Calculated properties

crystal  space group  case  method  volume [Å³/atom]  measured
Ni2Co3Si10  No. 12  uniaxial strain ∥ [001]: +1%  PBEsol  12.7  -
MgCo6Ge6  P6/mmm  -3% biaxial strain in the (0001) plane  PET-OMAD-S (machine-learned potential)  12.1  unstrained MgCo6Ge6 (P6/mmm): volume 13.27 Å³/atom (diffraction)
AlAuPt10P2  No. 47  -  MACE-MPA-0 (machine-learned potential)  15.5  -
Sn2GeSiO8  No. 5  -  SevenNet-0 (machine-learned potential)  17.7  -